Simulation summary

PBE run on antifluorite Na2S finished: shear modulus (Hill average) = 18.17 GPa, Young's modulus (Hill average) = 44.90 GPa, elastic constant C11 = 54.22 GPa, elastic constant C12 = 15.32 GPa, elastic constant C44 = 17.36 GPa, highest zone-centre vibration of the computed cell = 241.1 cm⁻¹ [experimental value: C11 81.4 GPa (antifluorite), C12 33.4 GPa (antifluorite), C44 21.3 GPa (antifluorite)]
PBEsol run on Cd3MgO4 in #221 finished: shear modulus (Hill average) = 58.22 GPa, Young's modulus (Hill average) = 154.4 GPa, highest zone-centre vibration of the computed cell = 429.5 cm⁻¹, Poisson's ratio (Hill average) = 0.326, longitudinal speed of sound in a polycrystal = 5.626 km/s, transverse speed of sound in a polycrystal = 2.856 km/s
PBEsol run on rock-salt NaCl in Fm-3m finished: shear modulus (Hill average) = 15.26 GPa, Young's modulus (Hill average) = 38.27 GPa, elastic constant C11 = 55.20 GPa, elastic constant C12 = 11.33 GPa, elastic constant C44 = 11.93 GPa [experimental value: shear modulus 14.8 GPa (treated as isotropic solid), Young's modulus 38 GPa (cubic, polycrystal, 293 K), C11 49.4 GPa (295 K), C12 12.6 GPa (single crystal), C44 12.75 GPa]
PET-OMAD-S (machine-learned potential) run on SnSr2 in #62 finished: shear modulus (Hill average) = 15.00 GPa, Young's modulus (Hill average) = 37.40 GPa, Poisson's ratio (Hill average) = 0.247, longitudinal speed of sound in a polycrystal = 3.163 km/s, transverse speed of sound in a polycrystal = 1.834 km/s, elastic Debye temperature = 182.7 K
PBEsol run on YInScN3 in #156 finished: shear modulus (Hill average) = 105.1 GPa, Young's modulus (Hill average) = 265.2 GPa, elastic constant C11 = 353.7 GPa, elastic constant C12 = 112.4 GPa, elastic constant C13 = 97.67 GPa
PBEsol run on antifluorite Rb2Se in #225, at 2 GPa finished: shear modulus (Hill average) = 6.72 GPa, Young's modulus (Hill average) = 18.43 GPa, elastic constant C11 = 34.45 GPa, elastic constant C12 = 18.71 GPa, elastic constant C44 = 6.04 GPa
PET-OMAD-S (machine-learned potential) run on PbGeO4 in I41md (remark: doubtful: the cell is unstable against strain in DFT) finished: shear modulus (Hill average) = 38.86 GPa, Young's modulus (Hill average) = 107.3 GPa, Poisson's ratio (Hill average) = 0.381, longitudinal speed of sound in a polycrystal = 5.013 km/s, transverse speed of sound in a polycrystal = 2.196 km/s, elastic Debye temperature = 324.2 K
PET-OMAD-S (machine-learned potential) run on GaRhLi2 in #216 finished: shear modulus (Hill average) = 37.07 GPa, Young's modulus (Hill average) = 97.72 GPa, elastic constant C11 = 112.4 GPa, elastic constant C12 = 78.01 GPa, elastic constant C44 = 61.66 GPa, Poisson's ratio (Hill average) = 0.318
PBEsol run on Ca3SrO4 in #221 finished: shear modulus (Hill average) = 73.01 GPa, Young's modulus (Hill average) = 179.0 GPa, highest zone-centre vibration of the computed cell = 398.6 cm⁻¹, energy of mixing from SrO and CaO in the Fm-3m structure = 41.81 meV/atom, Poisson's ratio (Hill average) = 0.226, longitudinal speed of sound in a polycrystal = 7.287 km/s
rigid-ion Morse (force field) run on Mg3SrO4 in #221 finished: shear modulus (Hill average) = 69.73 GPa, Young's modulus (Hill average) = 174.7 GPa, Poisson's ratio (Hill average) = 0.253, longitudinal speed of sound in a polycrystal = 7.358 km/s, transverse speed of sound in a polycrystal = 4.233 km/s, elastic Debye temperature = 611.7 K
LDA run on cubic SrF2 finished: shear modulus (Hill average) = 37.86 GPa, Young's modulus (Hill average) = 98.96 GPa, elastic constant C11 = 139.8 GPa, elastic constant C12 = 58.22 GPa, elastic constant C44 = 36.04 GPa [experimental value: shear modulus 35 GPa, Young's modulus 88 GPa (298 K), C11 123.5 GPa (fluorite, single crystal, 300 K, ultrasonic), C12 43.05 GPa (fluorite, single crystal, 300 K, ultrasonic), C44 31.28 GPa (fluorite, single crystal, 300 K, ultrasonic)]
PET-OMAD-S (machine-learned potential) run on zinc-blende GaP in F-43m finished: shear modulus (Hill average) = 45.04 GPa, Young's modulus (Hill average) = 113.4 GPa, elastic constant C11 = 119.0 GPa, elastic constant C12 = 58.15 GPa, elastic constant C44 = 58.58 GPa, highest zone-centre vibration of the computed cell = 355.3 cm⁻¹ [experimental value: shear modulus 56.5 GPa, Young's modulus 142.9 GPa (zincblende, isotropic polycrystal average), C11 140.5 GPa (quoted from Yogurtcu et al. 1981), C12 62.53 GPa (zincblende, single crystal, 300 K, n-type, 1-8e16 cm-3), C44 70.5 GPa (cubic, single crystal)]
PET-OMat-S (machine-learned potential) run on Ag2RhIr in #156 finished: shear modulus (Hill average) = 59.59 GPa, Young's modulus (Hill average) = 158.8 GPa, elastic constant C11 = 292.2 GPa, elastic constant C12 = 127.5 GPa, elastic constant C13 = 90.76 GPa, elastic constant C33 = 237.6 GPa
PBEsol run on cubic ZnTe, at 4.5 GPa finished: shear modulus (Hill average) = 24.22 GPa, Young's modulus (Hill average) = 65.18 GPa, elastic constant C11 = 90.32 GPa, elastic constant C12 = 60.48 GPa, elastic constant C44 = 33.50 GPa [experimental value: ZnTe (B3, F-43m) at ambient pressure: C11 71.1 GPa (single crystal, 295 K); ZnTe (F-43m) at ambient pressure: shear modulus 23.5 GPa, Young's modulus 61.1 GPa, C12 40.7 GPa (300 K); ZnTe (cubic, F-43m) at ambient pressure: C44 31.15 GPa (single crystal, 298 K, constant E)]
rev-vdW-DF2 run on BN in P-6m2, +3% biaxial strain in the (0001) plane finished: shear modulus (Hill average) = 99.04 GPa, Young's modulus (Hill average) = 225.9 GPa, elastic constant C11 = 721.5 GPa, elastic constant C12 = 101.2 GPa, elastic constant C13 = -13.65 GPa [experimental value: unstrained BN (cubic (c-BN), F-43m): shear modulus 405 GPa; unstrained BN (h-BN, P63/mmc): Young's modulus 84 GPa (ceramic, 298 K)]
PET-OMAD-S (machine-learned potential) run on InBN2 in P-4m2 finished: shear modulus (Hill average) = 118.6 GPa, Young's modulus (Hill average) = 300.2 GPa, elastic constant C11 = 394.7 GPa, elastic constant C12 = 71.25 GPa, elastic constant C13 = 146.4 GPa, elastic constant C33 = 416.6 GPa